Simulation summary

Compound, Space group, Case, Method, Remark, Result, experiment
Nb2V2GeSi, P4mm, -, GGA-PBEsol, -, average volume per atom 14.7 A^3/atom, -
Na2SnO3, No. 15, -, GGA-PBEsol, -, ε_∞ (isotropic average) 3.134; n_∞ (orientational average) 1.770, -
PdAl2F6, No. 225, on the lattice of PdTl2F6, r²SCAN, without LO-TO splitting, highest Γ-point phonon frequency 584 cm^-1, -
TaIr, P4/mmm, -, AM05, -, elastic-constant Debye temperature T_D 333.1 K, -
TiRuAl, No. 189, -, HSE, -, DOS within ~0.2 eV of E_F 0.699 states/eV per atom, -
BaPbSn2F8, No. 44, -, r²SCAN, -, hole eff. mass (directional harmonic avg.) 2.172 mₑ; arithmetic mean of the Voigt and Reuss shear moduli 13.06 GPa; VRH Young's modulus 35.11 GPa; maximum phonon frequency at Γ (simulation cell) 374.8 cm^-1; ν_H 0.345; longitudinal wave velocity of the polycrystalline aggregate 3.157 km s⁻¹, -
Zr2O, No. 164, -, HSE, -, DOS within ~0.2 eV of E_F 0.240 states/eV per atom; average Fermi velocity 6.773 10⁵ m/s, -
antiperovskite Co3InN, -, -, vdW-DF-cx, doubtful: it includes the strain energy of another functional's geometry, heat of formation -0.18 eV atom⁻¹, -
β-Lu2Si2O7, -, at 16 GPa, PBE0-1/3, -, calculated band-gap energy 8.30 eV, "Lu2Si2O7 (C2/m) at ambient pressure: optical gap = 7.15 eV (10 K, exciton peak in synchrotron VUV luminescence excitation)"
HfZrCO, No. 123, on the lattice of HfZrCN, SCAN, -, DOS within ~0.2 eV of E_F 0.347 states/eV per atom; average Fermi velocity 7.740 10⁵ m/s, -
orthorhombic WP, -, +4.5% biaxial strain in the (001) plane, r²SCAN, -, minimum optical phonon frequency ω_min at the Γ point (imaginary modes negative) 105.6 cm^-1, -
NbNi2, No. 63, "+1.6% biaxial strain in the (001) plane, other dimensions held", HSE, doubtful, calculated band-gap energy 0.00 eV, -
AgCuSb, No. 216, -, r²SCAN, -, cell parameter a 6.160 Å; theoretical density 8.332 g cm⁻³; mean nearest-neighbour (NN) spacing 2.667 Å; Sb–neighbour distance averaged over the 4 closest atoms 2.667 Å, -
HfSnPt2Se8, No. 10, -, r2SCAN+D3(BJ), -, cell parameter a 6.386 Å; unit cell dimension b 3.759 Å; c 11.84 Å; theoretical density 7.708 g cm⁻³; mean nearest-neighbour (NN) spacing 2.556 Å; lattice parameter β (conventional cell) 90.06 deg, -
ScZn2SbSO5, No. 1, -, r2SCAN+rVV10, -, calculated band-gap energy 2.22 eV, -
PdAl, No. 198, -, GGA-PBEsol, -, λ_e-ph 0.195; mean free path of electrons at 300 K 15.24 nm, -